{"compound": "rhombohedral ordered In0.25Ga0.25Al0.5P", "space_group": "R3m", "system": "-0.75% (10-10) biaxial strain", "method": "GGA-PBEsol", "calculated direct gap E_g,dir [eV]": 1.191}
{"compound": "tetragonal PbZrO3", "space_group": "P4mm", "method": "GGA-PBE", "E_form [eV/atom]": -2.48}
{"compound": "monoclinic Ga4Al2P5Sb", "space_group": "Cm", "method": "vdW-DF-C09", "remark": "doubtful", "electron effective mass [m₀]": 0.36}
{"compound": "hexagonal Y3ZrFe14B6", "space_group": "P6/mmm", "method": "GGA-PBE", "cell volume per atom [Å^3/atom]": 11.9}
{"compound": "monoclinic Sb2S3", "space_group": "C2/m", "method": "PBE+D3(BJ)", "cell volume per atom [Å^3/atom]": 24.1, "measured": "Sb2S3 (Pnma): volume 24.30 Å³/atom (diffraction)"}
{"compound": "monoclinic HfO2", "space_group": "P21/c", "method": "DFT-LDA", "static k value": 16.9, "measured": "static permittivity 18 (monoclinic, 298 K, approximate)"}
{"compound": "cubic Mo4AlSe8", "space_group": "F-43m", "system": "starting from the F-43m structure", "method": "PET-OMat-S (machine-learned potential)", "cell volume per atom [Å^3/atom]": 20.8}
{"compound": "tetragonal Rb3TaO8", "space_group": "I-42m", "system": "-1.2% strain applied along the [100] axis", "method": "PET-MAD-S 1.6 (machine-learned potential)", "energy relative to the unstrained structure [meV atom⁻¹]": 0.525, "applied uniaxial stress (σ > 0 for tension) [GPa]": -0.847}
{"compound": "rhombohedral ordered Hg0.5Zn0.5S0.5Se0.5", "space_group": "R3m", "system": "+3% (0001) biaxial strain", "method": "CHGNet 0.3.0 (machine-learned potential)", "cell volume per atom [Å^3/atom]": 25.5}
{"compound": "tetragonal CoRuCu4", "space_group": "P4/mmm", "method": "SevenNet-0 (machine-learned potential)", "remark": "doubtful: it relaxed to a cell whose proportions differ from the given one's by over 8%", "C11 [GPa]": 99.85, "C12 [GPa]": 179.9, "C13 [GPa]": 119.2, "C33 [GPa]": 183.6, "C44 [GPa]": 41.52}
{"compound": "CdZnO2", "space_group": "P3m1", "method": "SevenNet-l3i5 (machine-learned potential)", "incompressibility [GPa]": 110}
{"compound": "tetragonal TeSe3", "space_group": "P4/mmm", "system": "uniaxial [001] strain of +1.6%, laterally clamped", "method": "r2SCAN meta-GGA", "remark": "doubtful", "mean Fermi speed [10⁵ m/s]": 12.15, "energy relative to the unstrained structure [meV atom⁻¹]": 1.974}
{"compound": "ScGa2BP4", "space_group": "Pm", "system": "at 8 GPa", "method": "GLLB-SC", "calculated electronic band gap [eV]": 1.09}
{"compound": "hexagonal NiCu", "space_group": "P-6m2", "system": "-1% (0001) biaxial strain", "method": "MEAM (force field)", "cell volume per atom [Å^3/atom]": 11.2}
{"compound": "HgZnSe2", "space_group": "P3m1", "method": "mBJ", "electron effective mass [m₀]": 0.11}
{"compound": "Al2AsSb", "space_group": "P3m1", "method": "PET-OMat-S (machine-learned potential)", "E_form [eV/atom]": -0.27}
{"compound": "CdTeMoO6", "system": "atomically thin sheet, ε_yy = +3%, other strain components zero, y in-plane and ⊥ shortest lattice vector", "method": "PET-OMat-S (machine-learned potential)", "energy relative to the unstrained structure [meV atom⁻¹]": 2.601, "uniaxial stress as force per unit width (positive for tension) [N/m]": 2.033}
{"compound": "hexagonal MnTe", "space_group": "P63/mmc", "system": "+0.5% (11-20) biaxial strain", "method": "GGA-PBEsol", "remark": "doubtful", "mean density of states in a window of roughly ±0.2 eV centred on E_F [states/eV per atom]": 0.350}
{"compound": "cubic ordered BaZr0.5Hf0.5O3", "space_group": "Fm-3m", "method": "MACE-MPA-0+D3(BJ) (machine-learned potential)", "E_form [eV/atom]": -3.54}
{"compound": "rhombohedral CrZrCN", "space_group": "R3m", "method": "PET-OMat-S (machine-learned potential)", "remark": "not the ground state", "E_form [eV/atom]": -0.72}
{"compound": "trigonal Zn5HgSe5Te", "space_group": "P3m1", "method": "PET-OMat-S (machine-learned potential)", "lowest zone-centre optic mode frequency (negative when imaginary) [1/cm]": 23.27}
{"compound": "monoclinic NbWMoS6", "space_group": "Cm", "system": "+2% (100) biaxial strain", "method": "GFN1-xTB (tight binding)", "cell volume per atom [Å^3/atom]": 16.9}
{"compound": "NaFe11O17", "space_group": "Cm", "method": "r2SCAN meta-GGA", "maximum local spin moment [μB]": 4.060}
{"compound": "trigonal ordered GaP0.5As0.5", "space_group": "P3m1", "system": "-3% (10-10) biaxial strain", "method": "GGA-PBEsol", "cell volume per atom [Å^3/atom]": 20.4}